Calculated properties

InBi [No. 129], shear strain of +2.25% between the [100] and [001] directions | optB88-vdW (remark: without LO-TO splitting) | maximum zone-center phonon frequency (no LO-TO splitting): 111 cm⁻¹
AgLa$_2$Zn$_3$Al$_4$ [No. 115] | GGA-PBEsol | formation energy per atom: -0.42 eV per atom
alpha-MoTe$_2$ | vdW-DF-cx | computed minimum direct band gap: 0.984 eV [experimental value: smallest direct gap 1.03 eV (room-temperature photoluminescence)]
Ga$_6$P$_3$Sb$_2$As [No. 8] | DFT-LDA | mixing energy relative to Ga$_2$PAs and Ga$_2$PSb in the Cm structure: 2.617 meV atom⁻¹
Nb$_2$TaMo [No. 47] | GGA-PBEsol | mean atomic volume: 16.9 Å^3/atom
Ti$_3$Pt$_2$CoAl$_3$ [No. 189] | GGA-PBEsol | mean atomic volume: 14.8 Å^3/atom
AuCOBr [No. 59] | r²SCAN+D3(BJ) | minimum optical phonon frequency ω$_{min}$ at the Γ point (imaginary modes negative): 19.05 cm⁻¹
Sc$_3$Ru$_2$Zn [No. 123] | DFT-LDA | computed VBM–CBM gap: 0.00 eV